HSE06 run on AuPt [P-6m2] finished: V/N = 20.2 Å³ per atom
PET-OMAD-S (machine-learned potential) run on HHfN [F-43m] finished: V/N = 9.9 Å³ per atom
PET-OMat-S (machine-learned potential) run on K2LiTlI4 [P2/m] finished: V/N = 41.7 Å³ per atom
r²SCAN run on AlKO4Si [I-4], +1.2% biaxial strain in the (110) plane finished: V/N = 15.6 Å³ per atom [experiment: unstrained AlKO4Si (P63): volume 14.35 Å³/atom (diffraction)]
AM05 run on AlNiPtZn [I-4m2] finished: V/N = 12.9 Å³ per atom
HISS run on CNTi2 [I4_1/amd] finished: V/N = 9.5 Å³ per atom
PET-OMAD-S (machine-learned potential) run on LaPSc [I4/mmm] finished: V/N = 22.5 Å³ per atom
PBEsol run on BrLu3O4 [P4/mmm] finished: V/N = 15.9 Å³ per atom
SOGGA run on C5Mo2Si3 [R3m], +2% biaxial strain in the (0001) plane finished: V/N = 11.4 Å³ per atom
r²SCAN run on NaAuGeSe2 [P2/c] finished: V/N = 25.7 Å³ per atom
HSE06 run on Au2CdS3SiTe [Cm] finished: V/N = 24.5 Å³ per atom
PBEsol run on In2AlP2As [I-4m2], -0.8% biaxial strain in the (001) plane finished: V/N = 24.3 Å³ per atom
SG4 run on MoRu2Ti3 [P4/mmm] finished: V/N = 14.6 Å³ per atom
PBEsol run on AgIn2LiSe4 [I-4] finished: V/N = 26.5 Å³ per atom
HSE06 run on HgNbRh2 [I4/mmm], -2% biaxial strain in the (001) plane finished: V/N = 15.5 Å³ per atom
r²SCAN run on AlMo4Ru3 [P4/mmm] finished: V/N = 14.7 Å³ per atom
PET-MAD-S 1.6 (machine-learned potential) run on Cd4GeS5 [I4/mmm] finished: V/N = 20.1 Å³ per atom
PBEsol run on Ag3TaTi4 [P4/mmm] finished: V/N = 16.6 Å³ per atom
r2SCAN+D3(BJ) run on HfSe3 [P2_1/m] finished: V/N = 23.6 Å³ per atom
PET-OMAD-S+D3(BJ) (machine-learned potential) run on Sc2InYN4 [Cmmm] finished: V/N = 12.0 Å³ per atom
PBEsol run on CGe3Si6Sn2 [C2], +1.6% biaxial strain in the (001) plane finished: V/N = 20.9 Å³ per atom
SG4 run on Pt2SSe [P-4m2], -2% uniaxial strain along [110] finished: V/N = 19.6 Å³ per atom
LDA run on Cs2F6K3Li [C2] finished: V/N = 18.1 Å³ per atom
HSE06 run on Al5Sb3Te3 [Pmm2] finished: V/N = 31.0 Å³ per atom